DFT-HSE06 run on GaInSeS₂ (#36) finished: calculated minimum direct energy gap = 2.54 eV, calculated fundamental gap including spin–orbit effects = 2.37 eV
DFT-PBEsol run on GaTi₆Sb (#200) finished: formation energy from the elements = -0.37 eV per atom
r²SCAN+rVV10 run on (C₄H₄N₂)(C₂I₂) (#2), (-111)-oriented surface finished: surface energy σ = 0.17 J/m^2
the RPA on the volume (on r²SCAN's orbitals) run on SiP₂O₇ (#176) finished: V0 (RPA) = 11.52 Å3/atom [expt.: SiP2O7 (P21/c): volume = 10.88 Å³/atom (diffraction)]
r²SCAN+U run on V₃Si₂O₈ (#7) finished: ρ_calc = 4.25 g/cm^3, formation energy ΔEcp relative to the most competing phases = 26 meV per atom
DFT-r2SCAN run on Ru₂TaTi (#225) finished: ρ_calc = 11.87 g/cm^3, formation energy ΔEcp relative to the most competing phases = 29 meV per atom, atomisation energy per atom = 6.92 eV per atom, DOS(EF) = 0.78 per eV per atom
DFT-r2SCAN run on GaCoMn (#156) finished: ρ_calc = 8.24 g/cm^3, formation energy ΔEcp relative to the most competing phases = 67 meV per atom, atomisation energy per atom = 3.79 eV per atom, DOS(EF) = 0.48 per eV per atom
the RPA on a second structure type (on r²SCAN's orbitals) run on wurtzite LiCl finished: relative energy ΔE of the NaCl-type structure (RPA) = -3 meV per atom
DFT-r2SCAN run on Nb₃SiC (#63) finished: total magnetic moment per atom = 0.00 μB/atom
DFT-r2SCAN run on RuHf₆Sb₂ (#189) finished: ρ_calc = 12.45 g/cm^3, formation energy ΔEcp relative to the most competing phases = 15 meV per atom, atomisation energy per atom = 6.05 eV per atom, DOS(EF) = 0.64 per eV per atom
DFT-r2SCAN run on AlNaK₂O₃ (111) (#67) finished: surface energy σ = 0.71 J/m^2
r²SCAN+rVV10 run on alpha-Hg3S2Cl2 (I213), (100) surface finished: ionisation energy = 6.66 eV
derived from the RPA on the spins' coupling (on r²SCAN+U's orbitals) run on Fe₃CaSi₄O₁₂ (#5) (remark: too small to rank the orders) finished: absolute RPA energy difference between the ferromagnetic state and the lowest-energy competing magnetic order = 0.9 meV per magnetic atom
DFT-r2SCAN run on Zr₂Y₃N₄ (#12) finished: total magnetic moment per atom = 0.00 μB/atom
DFT-r2SCAN run on V₅Se₂S₆ (#12) finished: compression modulus = 71 GPa
HSEsol run on MnCd₂Te₃ (#119) finished: total magnetic moment per atom = 0.00 μB/atom
DFT-r2SCAN run on MgTi5N6 (C2/m) finished: shear modulus μ = 201 GPa, Young modulus = 484 GPa
r²SCAN+U run on Na₆Cu₉P₈O₃₂ (#2) finished: shear modulus μ = 38 GPa, Young modulus = 96 GPa
DFT-r2SCAN run on Ti₇MnSr₇BaO₂₄ (#160) finished: maximum local magnetic moment = 2.45 Bohr magnetons, Js = 0.00 T, magnetic energy difference ΔE = E_other − EFM (lowest-energy other order) = -2 meV per magnetic atom
r²SCAN+rVV10 run on fluorite-type SrCl₂ (#225) finished: formation energy from the elements = -2.92 eV per atom [expt.: formation enthalpy = -828.4 kJ/mol (298 K)]
DFT-r2SCAN run on GaY₃O₆ (#36) finished: ρ_calc = 5.42 g/cm^3, formation energy ΔEcp relative to the most competing phases = 1 meV per atom, atomisation energy per atom = 6.67 eV per atom
PBEsol+DMFT at 600 K with U = 9.9 eV, paramagnetic run on VMnO₄ (#63), u: 9.9, double counting: following, bands: pbesol, kelvin: 600 finished: DMFT spectral gap in the paramagnetic state = 1.66 eV, largest persistent on-site moment along one axis in the paramagnetic DMFT solution = 3.88 Bohr magnetons, max. local √⟨m_z²⟩ (DMFT) = 3.96 Bohr magnetons
DFT-r2SCAN run on TaZr₃Si₂ (#42) finished: shear modulus μ = 109.8 GPa, Young modulus = 266 GPa
AFQMC on cohesion (with the RPA's size correction) run on SnLi₂Cl₆ (#162) finished: atomisation energy per atom calculated with AFQMC = 3.19 eV per atom, relative correlation contribution to the cohesive energy = 34.8 %
DFT-r2SCAN run on Ga₃PdCa₂ (#8) finished: ρ_calc = 5.30 g/cm^3, formation energy ΔEcp relative to the most competing phases = -8 meV per atom, atomisation energy per atom = 3.50 eV per atom, DOS(EF) = 0.32 per eV per atom
DFT-r2SCAN run on Bi₂Ra₃O₆ (110) (#139) (remark: perhaps lowered by a distortion) finished: surface energy σ = 0.41 J/m^2
DFT-r2SCAN run on Fe2MoAl (Fm-3m) finished: ρ_calc = 7.51 g/cm^3, formation energy ΔEcp relative to the most competing phases = 99 meV per atom, atomisation energy per atom = 4.75 eV per atom, DOS(EF) = 0.54 per eV per atom
DFT-r2SCAN run on RhBO₃ (#167) finished: ρ_calc = 5.96 g/cm^3, formation energy ΔEcp relative to the most competing phases = -39 meV per atom, atomisation energy per atom = 5.79 eV per atom
DFT-HSE06 run on Zn₂AgBO₄ (#121) finished: calculated minimum direct energy gap = 3.11 eV
DFT-r2SCAN run on RuSc₃C₄ (#71) finished: formation energy from the elements = -0.58 eV per atom
DFT-PBEsol run on Sc6S5 (C2/m) finished: shear modulus μ = 52 GPa, Young modulus = 133 GPa
DFT-HSE06 run on Ag2CuAsSe4 (I-4) finished: calculated energy band gap = 0.41 eV